crystal & space group & method & result & expt. \\
\hline
Li$_{2}$ZnCl$_{4}$ & Pmn2$_{1}$ & r2SCAN+rVV10 & static ε$_{r}$ 4.5 & - \\
CaCdO$_{2}$ & P4/mmm & r2SCAN & net magnetization 0.00 μB per atom & - \\
Na$_{3}$AuS$_{2}$ & R$\bar{3}$c & r2SCAN+rVV10 & mean atomic volume 22.7 Å^3/atom & volume 23.31 Å³/atom (diffraction) \\
Mg$_{2}$TeO$_{4}$F$_{2}$ & C2/m & r2SCAN & density 4.41 g/cm^3; ΔE vs. competing phases 51 meV per atom; cohesive energy E$_{c}$ 4.50 eV per atom & - \\
Li4ZnO3 & I-4m2 & r2SCAN+D4 & density 3.30 g/cm^3; ΔE vs. competing phases 46 meV per atom & - \\
ZrSnO$_{4}$ & Pmn2$_{1}$ & an optimally tuned hybrid with spin-orbit coupling & calculated E$_{gap}$ 4.73 eV & - \\
Ti$_{2}$GeN & P6$_{3}$/mmc & r2SCAN & calculated E$_{gap}$ 0.00 eV & - \\
Ba$_{2}$CaLaSb$_{3}$ & P3c1 & r2SCAN+rVV10 & calculated smallest direct band-gap energy E$_{g}$,dir 0.77 eV & - \\
TaSeS & P3m1 & r2SCAN & √⟨v_F²⟩ 5.58 10⁵ m/s; mean in-plane plasma energy ħω_p from r²SCAN 5.40 eV & - \\
Li$_{4}$CdAs$_{2}$ & Pmm2 & r2SCAN+rVV10 & mean atomic volume 17.0 Å^3/atom & - \\
LaBiSb$_{2}$O$_{8}$ & C2 & G0W0 with spin-orbit coupling & calculated E$_{gap}$ 4.54 eV & - \\
PClF$_{2}$ & P2$_{1}$/m & r2SCAN+rVV10 & mean atomic volume 19.8 Å^3/atom & - \\
Li$_{2}$BeF$_{4}$ & Pnma & r2SCAN+rVV10 & mean atomic volume 12.3 Å^3/atom & Li2BeF4 (R-3): volume 10.82 Å³/atom (diffraction) \\
MgAg4Cd3 & R-3m & PBEsol & density 9.11 g/cm^3; density of states at the Fermi level 0.26 per eV per atom & - \\
ordered Cs$_{0.5}$Li$_{0.5}$N$_{3}$ & P2$_{1}$/m & G₀W₀@r2SCAN (with r2SCAN's spin-orbit coupling added) & calculated min. direct gap (G0W0, incl. SOC) 7.60 eV; lowest direct bandgap relative to the fundamental bandgap (one-shot GW with spin-orbit interaction) 0.00 eV & - \\
RbLiHfSe3 & Cmcm & r2SCAN+rVV10 & heavier-carrier mean m* 0.54 m_e & - \\